GGA-PBEsol run on SnSi5Ge6 (P3m1), -1.5% biaxial strain in the (0001) plane finished: volume = 21.9 Å³ per atom
SevenNet-0 (machine-learned potential) run on InCuO (C2/m) finished: formation energy = -0.55 eV per atom
PET-OMat-S (machine-learned potential) run on Mn₂FeTe₃ (R3̄c) finished: bulk modulus = 33 GPa
GGA-PBEsol run on VMnAl2B2 (Amm2) finished: longest distance from B to its first shell of neighbours = 1.725 Å
DFT-LDA run on rock-salt vanadium carbide (Fm3̄m) finished: density of states at the Fermi level = 0.533 states/eV per atom, mean Fermi velocity = 4.886 10⁵ m/s
HSE06@PBE run on K2NiF4-type barium orthoplumbate finished: calculated band gap = 2.35 eV; vs expt.: band gap = 1.7 eV (tetragonal, powder)
GGA-PBEsol run on CaZnSeTe (P3m1) (remark: doubtful) finished: hole mass (harmonic mean over directions) = 0.265 m_e
r²SCAN run on MgHgF₃ (Pm3̄m) finished: density of states within about 0.2 eV of the Fermi level = 0.426 states/eV per atom